As measured, Ag2WO4 (Fd-3m) has a band gap of 3.21 eV (powder, diffuse reflectance). DD-r²SCANH with spin-orbit coupling predicts that gamma-Ag2WO4 [Fd-3m] has a calculated bandgap energy of 4.10 eV.
r2SCAN gives Sc3Sb2Se [P-3m1] a calculated bandgap energy of 0.00 eV.
DD-r²SCANH with spin-orbit coupling predicts that Na2ZnSiO4 [Pc] has a calculated bandgap energy of 7.42 eV.
HSE06 predicts that Sc2In4O9 [P-3c1] has a calculated bandgap energy of 4.06 eV.
HSE06 predicts that Be1 Te4 Zn3 [P-43m] has a calculated bandgap energy of 2.73 eV.
TASK predicts that LaAs2 [P21/c] has a calculated bandgap energy of 0.60 eV.
G0W0 with spin-orbit coupling predicts that Mg2GeSiN4 [I-4] has a calculated bandgap energy of 5.40 eV.
DD-r²SCANH with spin-orbit coupling gives K1 Li1 S2 Zn1 [I-4m2] a calculated bandgap energy of 4.71 eV.